Computed values

According to DFT (r2SCAN), WRh8 [I4/mmm] (remark: metallic, and in good metals electrons carry most of the heat) has a bulk over shear modulus of 1.78, a longitudinal sound speed of 6.14 km/s, a transverse sound speed of 3.48 km/s, a mean sound speed of 3.87 km/s, a Debye temperature of 479 K and a minimum lattice thermal conductivity of 1.3 W/(m K).
At the DFT (r2SCAN) level, Co3Pt [Imm2, No. 44] (remark: metallic, and in good metals electrons carry most of the heat) shows a bulk over shear modulus of 2.27, a longitudinal sound speed of 5.33 km/s, a transverse sound speed of 2.81 km/s, a mean sound speed of 3.14 km/s, a Debye temperature of 408 K and a minimum lattice thermal conductivity of 1.2 W/(m K).
At the DFT (r2SCAN) level, GaSnO2F [P4mm] shows a bulk over shear modulus of 1.64, a longitudinal sound speed of 4.36 km/s, a transverse sound speed of 2.53 km/s, a mean sound speed of 2.80 km/s, a Debye temperature of 349 K and a minimum lattice thermal conductivity of 0.91 W/(m K).
At the r²SCAN+rVV10 level, Rb2Sb4S7 [P-1, No. 2] shows a bulk over shear modulus of 2.76, a longitudinal sound speed of 2.70 km/s, a transverse sound speed of 1.34 km/s, a mean sound speed of 1.50 km/s, a Debye temperature of 143 K and a minimum lattice thermal conductivity of 0.31 W/(m K).
According to DFT (r2SCAN), AgIrTeO6 [P-31c] has a bulk over shear modulus of 2.86, a longitudinal sound speed of 4.12 km/s, a transverse sound speed of 2.01 km/s, a mean sound speed of 2.26 km/s, a Debye temperature of 287 K and a minimum lattice thermal conductivity of 0.83 W/(m K).
At the r²SCAN+rVV10 level, Ag2HgSnSe2S2 [Fmm2, No. 42] shows a bulk over shear modulus of 4.45, a longitudinal sound speed of 3.34 km/s, a transverse sound speed of 1.39 km/s, a mean sound speed of 1.57 km/s, a Debye temperature of 158 K and a minimum lattice thermal conductivity of 0.39 W/(m K).
At the r²SCAN+rVV10 level, K2PdCl4 [P4/mmm, No. 123] shows a bulk over shear modulus of 1.67, a longitudinal sound speed of 3.34 km/s, a transverse sound speed of 1.93 km/s, a mean sound speed of 2.14 km/s, a Debye temperature of 210 K and a minimum lattice thermal conductivity of 0.43 W/(m K).
According to DFT (r2SCAN), Ca2Pt5Ga4 [Fmmm, No. 69] (remark: metallic, and in good metals electrons carry most of the heat) has a bulk over shear modulus of 2.27, a longitudinal sound speed of 4.22 km/s, a transverse sound speed of 2.22 km/s, a mean sound speed of 2.49 km/s, a Debye temperature of 278 K and a minimum lattice thermal conductivity of 0.68 W/(m K).
At the DFT (r2SCAN) level, SrRh4Sn6 [I-42m] (remark: metallic, and in good metals electrons carry most of the heat) shows a bulk over shear modulus of 1.92, a longitudinal sound speed of 4.71 km/s, a transverse sound speed of 2.61 km/s, a mean sound speed of 2.91 km/s, a Debye temperature of 311 K and a minimum lattice thermal conductivity of 0.71 W/(m K).
According to r²SCAN+U, Bi4MnFe3O12 [P1] has a bulk over shear modulus of 2.31, a longitudinal sound speed of 4.49 km/s, a transverse sound speed of 2.35 km/s, a mean sound speed of 2.63 km/s, a Debye temperature of 337 K and a minimum lattice thermal conductivity of 0.95 W/(m K).
At the r²SCAN+rVV10 level, Cs2SiSe4 [C2/m, No. 12] shows a bulk over shear modulus of 2.02, a longitudinal sound speed of 2.58 km/s, a transverse sound speed of 1.41 km/s, a mean sound speed of 1.57 km/s, a Debye temperature of 143 K and a minimum lattice thermal conductivity of 0.28 W/(m K).
According to r²SCAN+U, CaFe2Si4O12 [C2, No. 5] has a bulk over shear modulus of 1.76, a longitudinal sound speed of 7.75 km/s, a transverse sound speed of 4.41 km/s, a mean sound speed of 4.90 km/s, a Debye temperature of 649 K and a minimum lattice thermal conductivity of 1.8 W/(m K).
According to DFT (r2SCAN), Zr3Ni2Ge4 [C2/m] (remark: metallic, and in good metals electrons carry most of the heat) has a bulk over shear modulus of 2.41, a longitudinal sound speed of 5.40 km/s, a transverse sound speed of 2.79 km/s, a mean sound speed of 3.13 km/s, a Debye temperature of 366 K and a minimum lattice thermal conductivity of 0.95 W/(m K).
At the DFT (r2SCAN) level, La2IrZn3Ga4 [P-4m2] (remark: metallic, and in good metals electrons carry most of the heat) shows a bulk over shear modulus of 2.38, a longitudinal sound speed of 4.16 km/s, a transverse sound speed of 2.16 km/s, a mean sound speed of 2.41 km/s, a Debye temperature of 268 K and a minimum lattice thermal conductivity of 0.66 W/(m K).
Experimentally, CrGe (P213) has a Debye temperature of 480 K (single crystal, calorimetric, T^3 term of the specific heat below 10 K). According to DFT (r2SCAN), CrGe [P213, No. 198] (remark: metallic, and in good metals electrons carry most of the heat) has a bulk over shear modulus of 1.06, a longitudinal sound speed of 4.89 km/s, a transverse sound speed of 3.16 km/s, a mean sound speed of 3.47 km/s, a Debye temperature of 422 K and a minimum lattice thermal conductivity of 1.0 W/(m K).
According to DFT (r2SCAN), Sr2LaGaO5 [Fmmm, No. 69] has a bulk over shear modulus of 1.79, a longitudinal sound speed of 5.66 km/s, a transverse sound speed of 3.21 km/s, a mean sound speed of 3.56 km/s, a Debye temperature of 434 K and a minimum lattice thermal conductivity of 1.1 W/(m K).
At the r²SCAN+rVV10 level, Sr2InS4 [P-1] shows a bulk over shear modulus of 2.07, a longitudinal sound speed of 4.15 km/s, a transverse sound speed of 2.25 km/s, a mean sound speed of 2.51 km/s, a Debye temperature of 255 K and a minimum lattice thermal conductivity of 0.56 W/(m K).
At the DFT (r2SCAN) level, Y2RhIn8 [P4/mmm, No. 123] (remark: metallic, and in good metals electrons carry most of the heat) shows a bulk over shear modulus of 2.01, a longitudinal sound speed of 3.90 km/s, a transverse sound speed of 2.14 km/s, a mean sound speed of 2.38 km/s, a Debye temperature of 248 K and a minimum lattice thermal conductivity of 0.56 W/(m K).
According to DFT (r2SCAN), Ba4MgIn2 [R-3m, No. 166] (remark: metallic, and in good metals electrons carry most of the heat) has a bulk over shear modulus of 1.79, a longitudinal sound speed of 2.67 km/s, a transverse sound speed of 1.51 km/s, a mean sound speed of 1.68 km/s, a Debye temperature of 141 K and a minimum lattice thermal conductivity of 0.25 W/(m K).
At the r²SCAN+rVV10 level, LiSc3Cl8 [R-3m, No. 166] (remark: metallic, and in good metals electrons carry most of the heat) shows a bulk over shear modulus of 1.80, a longitudinal sound speed of 3.90 km/s, a transverse sound speed of 2.20 km/s, a mean sound speed of 2.45 km/s, a Debye temperature of 258 K and a minimum lattice thermal conductivity of 0.58 W/(m K).
At the DFT (r2SCAN) level, Ag7PSe6 [P213, No. 198] shows a bulk over shear modulus of 3.16, a longitudinal sound speed of 3.03 km/s, a transverse sound speed of 1.43 km/s, a mean sound speed of 1.61 km/s, a Debye temperature of 169 K and a minimum lattice thermal conductivity of 0.41 W/(m K).
At the r²SCAN+U level, K2MnPO3F4 [P21/c, No. 14] shows a bulk over shear modulus of 2.56, a longitudinal sound speed of 4.18 km/s, a transverse sound speed of 2.12 km/s, a mean sound speed of 2.37 km/s, a Debye temperature of 283 K and a minimum lattice thermal conductivity of 0.75 W/(m K).
According to DFT (r2SCAN), Ba2MgTe3O12 [R-3m, No. 166] has a bulk over shear modulus of 1.65, a longitudinal sound speed of 5.26 km/s, a transverse sound speed of 3.04 km/s, a mean sound speed of 3.38 km/s, a Debye temperature of 412 K and a minimum lattice thermal conductivity of 1.1 W/(m K).
According to r²SCAN+rVV10, C2H8Cl3CuN [P-1, No. 2] has a bulk over shear modulus of 1.91, a longitudinal sound speed of 3.45 km/s, a transverse sound speed of 1.92 km/s, a mean sound speed of 2.13 km/s, a Debye temperature of 282 K and a minimum lattice thermal conductivity of 0.80 W/(m K).
According to DFT (r2SCAN), La2Ta2O7F2 [C2/m, No. 12] has a bulk over shear modulus of 2.45, a longitudinal sound speed of 5.38 km/s, a transverse sound speed of 2.76 km/s, a mean sound speed of 3.10 km/s, a Debye temperature of 380 K and a minimum lattice thermal conductivity of 1.0 W/(m K).
According to DFT (r2SCAN), Co2NiRhAl4 [R-3m, No. 166] (remark: metallic, and in good metals electrons carry most of the heat) has a bulk over shear modulus of 1.61, a longitudinal sound speed of 6.99 km/s, a transverse sound speed of 4.07 km/s, a mean sound speed of 4.52 km/s, a Debye temperature of 585 K and a minimum lattice thermal conductivity of 1.6 W/(m K).
According to DFT (r2SCAN), Hf5Si4 [P41212, No. 92] (remark: metallic, and in good metals electrons carry most of the heat) has a bulk over shear modulus of 1.61, a longitudinal sound speed of 5.16 km/s, a transverse sound speed of 3.01 km/s, a mean sound speed of 3.34 km/s, a Debye temperature of 382 K and a minimum lattice thermal conductivity of 0.92 W/(m K).
According to DFT (r2SCAN), Sr2Au7In [P-4m2, No. 115] (remark: metallic, and in good metals electrons carry most of the heat) has a bulk over shear modulus of 6.95, a longitudinal sound speed of 2.76 km/s, a transverse sound speed of 0.96 km/s, a mean sound speed of 1.09 km/s, a Debye temperature of 114 K and a minimum lattice thermal conductivity of 0.32 W/(m K).
According to r²SCAN+rVV10, SrAl2Te2Se2 [Cccm, No. 66] has a bulk over shear modulus of 2.08, a longitudinal sound speed of 3.39 km/s, a transverse sound speed of 1.83 km/s, a mean sound speed of 2.05 km/s, a Debye temperature of 196 K and a minimum lattice thermal conductivity of 0.41 W/(m K).
According to DFT (r2SCAN), CaMgAl [Amm2] (remark: metallic, and in good metals electrons carry most of the heat) has a bulk over shear modulus of 1.30, a longitudinal sound speed of 6.48 km/s, a transverse sound speed of 3.99 km/s, a mean sound speed of 4.40 km/s, a Debye temperature of 453 K and a minimum lattice thermal conductivity of 0.96 W/(m K).
According to DFT (r2SCAN), BaZr4(AsO4)6 [R-3] has a bulk over shear modulus of 1.30, a longitudinal sound speed of 4.97 km/s, a transverse sound speed of 3.06 km/s, a mean sound speed of 3.38 km/s, a Debye temperature of 397 K and a minimum lattice thermal conductivity of 0.96 W/(m K).
At the DFT (r2SCAN) level, Mg8RhIn2 [Immm] (remark: metallic, and in good metals electrons carry most of the heat) shows a bulk over shear modulus of 1.86, a longitudinal sound speed of 4.72 km/s, a transverse sound speed of 2.64 km/s, a mean sound speed of 2.94 km/s, a Debye temperature of 317 K and a minimum lattice thermal conductivity of 0.73 W/(m K).